{"formula": "SnSSe", "sg": "No. 8", "case": "2D sheet, 1-layer", "xc": "HSE06@PBE", "remark": "doubtful", "ionization potential [eV]": 6.62}
{"formula": "MgBi2TiO6", "sg": "R-3", "case": "(11-20) surface, 11.3 Å film", "xc": "PBE+rVV10L", "ionization potential [eV]": 5.69}
{"formula": "In2GaP3", "sg": "I-4m2", "case": "(100) surface, 4.0 Å film", "xc": "PBEsol", "ionization potential [eV]": 5.34}
{"formula": "SnPbS2", "sg": "No. 123", "case": "(110) surface, 11.8 Å thick layer", "xc": "HSE06", "ionization potential [eV]": 4.46}
{"formula": "Ga3Al2NP4", "sg": "No. 160", "case": "(11-20) surface, 5.6 Å thick layer", "xc": "PBE", "ionization potential [eV]": 5.39}
{"formula": "2H-tungsten telluride", "case": "2D sheet, 3 layers thick", "xc": "rSCAN", "ionization potential [eV]": 4.81}
{"formula": "beta-tin(IV) nitride", "case": "(0001) surface, 3.4 Å thick layer", "xc": "PBEsol", "ionization potential [eV]": 6.14, "lab value": "Sn3N4 (Fd-3m): ionisation energy = 5.9 eV (film)"}
{"formula": "hexagonal lanthanum(III) chloride", "case": "(10-10) surface, 13.2 Å thick layer", "xc": "PBE", "ionization potential [eV]": 7.69}